Simulation summary

Formula  Space group  Functional  Remark  Result  lab value
EuB6  #221  vdW-DF3-opt2  -  atomic volume 10.1 Å3/atom  volume = 10.51 Å³/atom (diffraction)
zinc-blende AlP  -  AM05  -  G (polycrystalline average) 46.4 GPa; effective isotropic Young modulus Y 118 GPa; ν (polycrystalline) 0.269; C11 127 GPa; C12 64.1 GPa; C13 64.1 GPa  -
hexagonal InSc3  #194  HSE06+D3  -  Θ_D 393 K  Debye temperature = 343 K (from elastic constants, sound velocity)
Sn5Cu6  #15  LAK  -  atomic volume 18.9 Å3/atom  volume = 17.78 Å³/atom (diffraction)
orthorhombic VCuLiO4  -  B3LYP  -  computed bandgap 3.60 eV  optical gap = 2.15 eV (single crystal, along b, ellipsometry on cooling)
BaB6  #221  HSE06 hybrid DFT  -  computed bandgap 0.40 eV  -
B2 ScPt  Pm-3m  vdW-DF-cx  -  lattice parameter a 3.263 Å  a = 3.268 Å (CsCl type)
YIG (Fe5Y3O12)  -  r2SCAN0  -  computed bandgap 4.54 eV  band gap = 3.0 eV
YNiSb  F-43m  PBE0  -  computed bandgap 1.04 eV  -
NiMn  #123  revPBE  -  lattice parameter a 2.589 Å; cell length c 3.593 Å  a = 2.61, c = 3.49 Å (diffraction)
tetragonal InTlTe2  #140  vdW-DF-cx  -  atomic volume 31.7 Å3/atom  volume = 32.38 Å³/atom (diffraction)
Pd  Fm-3m  r2SCANh  -  magnetization M 0.48 μB per atom  -
Ta4AlC3  P63/mmc  rVV10  -  C33 365 GPa; C44 171 GPa; C66 138 GPa  -
Ti10SrBa9O30  #75  r2SCANh  of the electrons alone, at long wavelengths  refractive index n 2.26; birefringence magnitude 0.120  -
monoclinic Cu2GeS3  #9  RPBE  -  sound velocity, longitudinal 5.00 km s⁻¹; S-wave velocity V_S 2.75 km s⁻¹; Θ_D 335 K  longitudinal speed of sound = 5.66 km/s (298 K, ultrasonic), Debye temperature = 254 K (300 K)
Sn3Sc5  #193  BEEF-vdW  -  magnetization M 0.00 μB per atom  -
CrB-type YSi  Cmcm  LAK  -  lattice parameter a 4.314 Å; b lattice parameter 10.617 Å; cell length c 3.850 Å  a = 4.26, b = 10.53, c = 3.83 Å (orthorhombic Cmcm, 300 K, powder XRD, on the paper's own axes)
jeppeite (Ti6K2O13)  -  r2SCAN+rVV10  -  energy required to separate the solid into free neutral atoms 6.50 eV per atom  -
SrSn2Se4  Fdd2  RPBE  it relaxed far from the starting structure  heat of formation -0.80 eV per atom  -
CoPt3  Pm-3m  DFT-LDA  -  C33 404 GPa; C44 143 GPa; C66 143 GPa  C44 = 102 GPa (L12 ordered (Cu3Au type), single crystal, 300 K, inelastic neutron scattering)
FeGe2  I4/mcm  r2SCAN+D4  -  site-resolved spin magnetic moment of Fe 2.04 μ_B  ordered moment = 1.2 μB (for Fe)
orthorhombic As2O5  -  HSEsol  -  computed direct gap E_g^dir 3.99 eV  -
α-BeSO4  -  r2SCAN meta-GGA  -  lattice parameter a 4.493 Å; cell length c 6.909 Å  a = 4.493, c = 6.894 Å (tetragonal)
thenardite (Na2SO4)  -  revPBE+D3  -  lattice parameter a 5.888 Å; b lattice parameter 9.772 Å; cell length c 12.376 Å  a = 5.86 Å (oF56, on the paper's own axes)
pyrite-type RhSe2  Pa-3  rVV10  -  heat of formation -0.36 eV per atom  -
pyrite-type SiAs2  #205  AM05  -  heat of formation -0.03 eV per atom  SiAs2 (Pbam): formation enthalpy = -0.03835 eV/atom (298 K, direct synthesis drop calorimetry)
delta-AlO2H  #31  BLYP  -  heat of formation -2.33 eV per atom  AlO2H (boehmite, Cmcm): formation enthalpy = -987.4 kJ/mol (298 K)
TlCl  #221  r2SCAN meta-GGA  -  frequency of the q = 0 transverse optical mode 45.9 cm⁻¹  zone-centre TO phonon = 7.5 meV (CsCl type, 4 K)
AlB2-type MnB2  -  vdW-DF-cx  -  lattice parameter a 2.995 Å; cell length c 2.916 Å  a = 3.009, c = 3.037 Å (hexagonal)
filled skutterudite Fe4CeP12  -  DFT (PBE)  -  computed direct gap E_g^dir 0.51 eV  band gap = 0.13 eV (filled skutterudite, single crystal, fit to activated behaviour)
PrNi5  P6/mmm  revTPSS  -  lattice parameter a 4.903 Å; cell length c 3.903 Å  a = 4.95, c = 3.97 Å (Zn5Ca type)
MnCoNiLi3O6  #5  rev-vdW-DF2  -  magnetization M 0.08 μB per atom  -